{"compound": "Sn", "space_group": "Ia-3", "method": "DFT (r2SCAN)", "V/N [Å³ per atom]": 32.2, "expt.": "Sn (I41/amd): volume = 27.05 Å³/atom (diffraction)"}
{"compound": "LuGaO3", "space_group": "P63/mmc", "system": "constrained to the LuAlO3 lattice", "method": "SCAN", "calculated direct gap Eg,dir [eV]": 3.507}
{"compound": "SnO", "space_group": "Pmn21", "method": "DFT (LDA)", "relative energy E_rel (reference: P4/nmm structure) [meV/atom]": 104.4, "Voigt–Reuss–Hill shear modulus [GPa]": 15.16, "VRH Young's modulus [GPa]": 37.87, "polycrystalline Poisson's ratio ν (Hill average)": 0.249}
{"compound": "ScIn2GaN4", "space_group": "C2/m", "method": "MACE-MPA-0 (machine-learned potential)", "formation energy per atom [eV atom⁻¹]": -0.32}
{"compound": "In4SiO8", "space_group": "C2/m", "system": "at 1.5 gigapascals", "method": "CHGNet 0.3.0 (machine-learned potential)", "V/N [Å³ per atom]": 13.4}
{"compound": "InGa3Te2Se2", "space_group": "P3m1", "system": "-0.8% (0001) biaxial strain", "method": "SevenNet-0+D3(BJ) (machine-learned potential)", "remark": "without LO-TO splitting", "top zone-centre optical mode [1/cm]": 265}
{"compound": "L10 PtZn", "space_group": "P4/mmm", "system": "+2% biaxial strain in the (001) plane, other dimensions held", "method": "DFT (PBE)", "mean nearest-neighbour (NN) spacing [Å]": 2.725, "min. Pt–1NN distance [Å]": 2.725, "longest Pt–neighbour distance in the first coordination sphere [Å]": 2.934}
{"compound": "NaRuO2", "space_group": "R-3m", "system": "-3% uniaxial strain along [0001]", "method": "PET-OMat-S+D3(BJ) (machine-learned potential)", "V/N [Å³ per atom]": 10.6, "expt.": "unstrained NaRuO2 (R-3m): volume = 10.84 Å³/atom (diffraction)"}
{"compound": "h-BN-type MgO", "system": "ε_[0001] = +0.75%, uniaxial", "method": "DFT (PBE)", "mean strain normal to the load axis [%]": -0.188}
{"compound": "Ti3C2", "space_group": "R3m", "system": "+3% biaxial strain in the (0001) plane", "method": "LAK", "V/N [Å³ per atom]": 13.0}
{"compound": "GeSi2N4", "space_group": "P21/m", "system": "-0.8% biaxial strain in the (001) plane", "method": "PET-MAD-S 1.6 (machine-learned potential)", "strain energy [meV/atom]": 1.848, "half-trace of the in-plane stress tensor (compression negative) [GPa]": -3.448}
{"compound": "TiCoSi4", "space_group": "Amm2", "method": "DFT (LDA)", "electronic DOS in a window of about ±0.2 eV centered on the Fermi energy [states/eV per atom]": 0.544}
{"compound": "AlTaO4", "space_group": "P-4m2", "system": "at 16 gigapascals", "method": "DFT (PBE)", "calculated energy gap [eV]": 3.16}
{"compound": "Mo3ReTe8", "space_group": "Pmm2", "method": "rVV10", "formation energy per atom [eV atom⁻¹]": -0.07}
{"compound": "Ti3Ag", "space_group": "Pm-3n", "method": "LAK", "formation energy per atom [eV atom⁻¹]": 0.16}
{"compound": "GaScO3", "space_group": "P3m1", "method": "GW (G0W0@PBE)", "calculated direct gap Eg,dir [eV]": 3.208}
{"compound": "HfTiNbN3", "space_group": "P3m1", "system": "-2.4% biaxial strain in the (0001) plane", "method": "PET-MAD-S 1.6 (machine-learned potential)", "V/N [Å³ per atom]": 10.4}
{"compound": "CaMgTa2N4", "space_group": "I-4m2", "method": "PET-OMat-S (machine-learned potential)", "incompressibility [GPa]": 216}
{"compound": "hcp Co", "system": "-4.5% (0001) biaxial strain", "method": "DFT (PBE)", "strain perpendicular to the (0001) plane [%]": 2.824}
{"compound": "SnSi3O8", "space_group": "Fmm2", "method": "SevenNet-0 (machine-learned potential)", "V/N [Å³ per atom]": 20.3}
{"compound": "Na6SbBi", "space_group": "P-6m2", "method": "SevenNet-0 (machine-learned potential)", "V/N [Å³ per atom]": 30.9}
{"compound": "WPCl", "system": "sheet", "method": "PET-OMat-S (machine-learned potential)", "minimum optical phonon frequency ω_min at the Γ point (imaginary modes negative) [1/cm]": 187.6}
{"compound": "hexagonal GaN", "system": "+1.5% shear, axes [1-100] and [0001]", "method": "Stillinger-Weber (force field)", "minimum optical phonon frequency ω_min at the Γ point (imaginary modes negative) [1/cm]": 171.8}
{"compound": "CdIn", "space_group": "Pmmn", "method": "PBE+D3", "remark": "doubtful", "avg. Fermi velocity vF [10⁵ m/s]": 11.23}